* Ca3HfMn2O9 (space group P-3m1): PBEsol+SOC highest spin moment of any atom 2.546 μB, maximum absolute site-resolved orbital moment m_orb 0.025 μB
* RbOsF6 (space group R-3m, No. 166): PBEsol+U+SOC highest spin moment of any atom 2.026 μB, maximum absolute site-resolved orbital moment m_orb 0.148 μB
* Ba2HfFeO6 (space group Fm-3m, No. 225): HSE12 highest spin moment of any atom 1.980 μB
* CsGdO2 (space group P63/mmc): HSE highest spin moment of any atom 6.844 μB
* Ca2CoO3 (space group C2/m): DFT-LDA (remark: not the ground state) highest spin moment of any atom 2.385 μB
* HfTiMoCo (space group P4mm): r²SCAN (remark: doubtful) highest spin moment of any atom 1.142 μB
* SrCoPdO6 (space group P-31m, No. 162), under uniaxial strain of -1% in the [0001] direction: r²SCAN highest spin moment of any atom 1.149 μB, uniaxial tensile stress (negative in compression) -0.830 GPa
* Ba2CuSi2O7 (space group P-421m, No. 113), external pressure of 2 GPa: r²SCAN highest spin moment of any atom 0.700 μB
* Sr3NiSb2O9 (space group P-3m1): HSE highest spin moment of any atom 1.740 μB
* MnGeO2 (space group Cmc21, No. 36): rev-vdW-DF2 highest spin moment of any atom 4.114 μB
* C12H36Cl12O6S6Tc3 (space group P-1, No. 2), external pressure of 3 GPa: HSE highest spin moment of any atom 2.266 μB
* PbVO3 (space group P21/m, No. 11), in the ferromagnetic phase: WC highest spin moment of any atom 0.957 μB
* SrCrO2 (space group P4/mmm, No. 123): HSE (remark: not the ground state) highest spin moment of any atom 3.448 μB
* K5FeO4 (space group Pmmn, No. 59): r²SCAN highest spin moment of any atom 3.950 μB
* RbFeF6 (space group R-3, No. 148), fixed KFeF6 cell: vdW-DF-cx highest spin moment of any atom 2.274 μB
* Cu2CoCl4 (space group I-42m, No. 121): HSE highest spin moment of any atom 2.637 μB
* Mo3VSe8 (space group P-6m2, No. 187): HSE06+D3(BJ) highest spin moment of any atom 1.262 μB
* BaFeS2O8 (space group P-3m1, No. 164): vdW-DF highest spin moment of any atom 3.618 μB
* Rb6Fe2O5 (space group Cm, No. 8): r²SCAN highest spin moment of any atom 3.445 μB
* CuCrO2 (space group P63/mmc, No. 194), +1.5% biaxial (0001) strain at constant perpendicular cell length: TM highest spin moment of any atom 2.833 μB; vs expt.: unstrained CuCrO2 (R-3m): ordered moment 2.8 μB (single crystal, for Cr, 5 K, neutron diffraction)
* ZrVSi2O7 (space group C2, No. 5), in the ferromagnetic phase: revTPSS highest spin moment of any atom 2.569 μB
* BaPbUCoO6 (space group P4/nmm, No. 129): PBEsol+U highest spin moment of any atom 2.551 μB, energy difference ΔE with respect to the F-43m ordered configuration -17.70 meV atom⁻¹
* NpOSe (space group P4/nmm, No. 129): TASK highest spin moment of any atom 3.366 μB
* Ba2RuFeO6 (space group Fm-3m, No. 225): HSE highest spin moment of any atom 4.167 μB
* BaInVF6 (space group P3m1, No. 156), magnetic moments in a 120° spiral: GGA-PBEsol highest spin moment of any atom 1.472 μB, energy with respect to the calculation started from parallel spins 0.377 meV per V atom
* CuMoO4 (space group Cmcm, No. 63), under uniaxial strain of +0.8% in the [100] direction: HSE highest spin moment of any atom 0.770 μB, strain energy Es 0.462 meV atom⁻¹, uniaxial tensile stress (negative in compression) 1.490 GPa
* Nb3VAs4Te4 (space group C2, No. 5), external pressure of 6 GPa: HSE highest spin moment of any atom 2.158 μB
* LiIrF6 (space group R-3m, No. 166): PBEsol+SOC highest spin moment of any atom 0.519 μB, maximum absolute site-resolved orbital moment m_orb 0.164 μB
* ZrMnO4 (space group P21/c, No. 14), fixed TiMnO4 cell: optB88-vdW highest spin moment of any atom 2.467 μB
* MnAlBSnO6 (space group R3, No. 146), fixed HgAlBSnO6 cell: GGA-PBEsol highest spin moment of any atom 4.349 μB
* Cs2Li2RhO4 (space group Immm, No. 71), +2% equibiaxial strain in (001): r²SCAN highest spin moment of any atom 0.585 μB, strain energy Es 5.174 meV atom⁻¹, average in-plane stress (tensile positive) 2.745 GPa
* Na2MnSnO4 (space group P2/m, No. 10), in the ferromagnetic phase: HSE highest spin moment of any atom 4.566 μB